Simulation summary

formula & symmetry & case & experiment & method & mean atomic volume [Å³/atom] \\
\hline
tetragonal InLu₂Zn & P4/mmm, tetragonal & - & - & r2SCAN+rVV10+SOC & 22.1 \\
A15 Cr₃Si & - & -1.2% equibiaxial strain in (110) & unstrained Cr3Si (Pm-3n): volume = 11.81 Å³/atom (diffraction) & DFT-r2SCAN & 11.1 \\
PdAu4Sn & C2/m & - & - & DFT-HSE06 & 17.8 \\
GaAsO3 & R3m & - & - & DFT (LDA) & 11.9 \\
tetragonal Ga₇PSb₆ & I4̄m2, tetragonal & - & - & DFT-PBEsol & 27.2 \\
orthorhombic ordered PbSe₀.₅Te₀.₅ & Pmm2, orthorhombic & under uniaxial strain of +0.8% in the [010] direction & - & PET-MAD-S 1.6 (machine-learned potential) & 33.3 \\
tetragonal Bi₂ScSi₂Zr & P4mm, tetragonal & - & - & SG4 & 21.1 \\
trigonal ordered Cs₀.₅Li₂.₅Bi & P3m1, trigonal & - & - & DFT-PBEsol & 27.8 \\
monoclinic AsCPV₂ & P2/m, monoclinic & - & - & BEEF-vdW & 12.6 \\
orthorhombic Mo₃Nb₂Ti & Cmmm, orthorhombic & - & - & DFT (LDA) & 15.8 \\
orthorhombic Au₂HgS₂Se₂Si & Fmm2, orthorhombic & - & - & r2SCAN+SOC & 23.6 \\
monoclinic Ag₂BaSSeSiTe₂ & Cm, monoclinic & - & - & DFT-r2SCAN & 28.5 \\
CsCa2TaO5 & Immm & - & - & vdW-DF3-opt2 & 15.0 \\
MgHgTeSe & Pmm2 & - & - & DFT-r2SCAN & 31.1 \\
trigonal AcHgIO₆ & P312, trigonal & +1.5% equibiaxial strain in (0001) & - & DFT-r2SCAN & 15.9 \\
tetragonal ordered Mg₀.₈Zn₀.₂S & I4̄m2, tetragonal & - & - & SCAN+rVV10 & 21.7 \\
rhombohedral OTa & R3̄m, rhombohedral & - & OTa (Fm-3m): volume = 10.50 Å³/atom (diffraction) & PET-MAD-S 1.6 (machine-learned potential) & 11.0 \\
orthorhombic CuMg₃Zn₂ & Amm2, orthorhombic & - & - & DFT-r2SCAN & 17.5 \\
Pb4Se2STe & Cm & - & - & HISS+SOC & 30.0 \\
Ba2Pt3 & R-3m & - & - & DFT-PBEsol & 27.3 \\
orthorhombic GePt & - & +3% equibiaxial strain in (001) & unstrained GePt (Pnma): volume = 16.08 Å³/atom (diffraction) & DFT-r2SCAN & 16.9 \\
Nb2V3Ni & R-3m & - & - & PET-OMat-S (machine-learned potential) & 14.7 \\
tetragonal Ca₂N₂Pd & I4/mmm, tetragonal & - & - & DFT-r2SCAN & 15.8 \\
trigonal Mn₆N & P3̄1m, trigonal & +1.6% equibiaxial strain in (0001) & - & DFT-r2SCAN & 10.0 \\
Sn2F3Br & Cmcm & - & - & DFT-r2SCAN & 21.6 \\
triclinic Al₂O₁₁Si₃Sn & P1, triclinic & - & - & r2SCAN+D3(BJ) & 13.2 \\
tetragonal CaHg₃La₂ & P4/mmm, tetragonal & - & - & AM05 & 26.7 \\
Lu2SiSe & R-3m & - & - & DFT-PBEsol & 22.1 \\
tetragonal Ag₄Zr & I4/m, tetragonal & - & - & MS0 & 17.7 \\
c-Hf₃N₄ & - & under uniaxial strain of +3% in the [110] direction & unstrained Hf3N4 (I-43d): volume = 10.75 Å³/atom (diffraction) & DFT-HSE06 & 10.9 \\
monoclinic ordered AlP₀.₆₂₅Sb₀.₃₇₅ & Pm, monoclinic & +1.5% equibiaxial strain in (010) & - & DFT-HSE06 & 24.0 \\
monoclinic Ba₂CaSSe₃Sn & Pm, monoclinic & - & - & DFT-PBEsol & 29.7 \\